## Nb8C in I4/mmm
r2SCAN results
volume per atom: 17 Å3/atom

## monoclinic calcium tantalum telluride Ca21Ta10Te41 in C2/m, No. 12, no spin
r2SCAN results
volume per atom: 31 Å3/atom

## CdMn3O4 in P-43m
r2SCAN+U results
volume per atom: 14 Å3/atom

## dhcp cobalt in P63/mmc, No. 194
r2SCAN results
volume per atom: 11 Å3/atom
expt.: Co (Fm-3m): volume 11.13 Å³/atom (291 K, diffraction)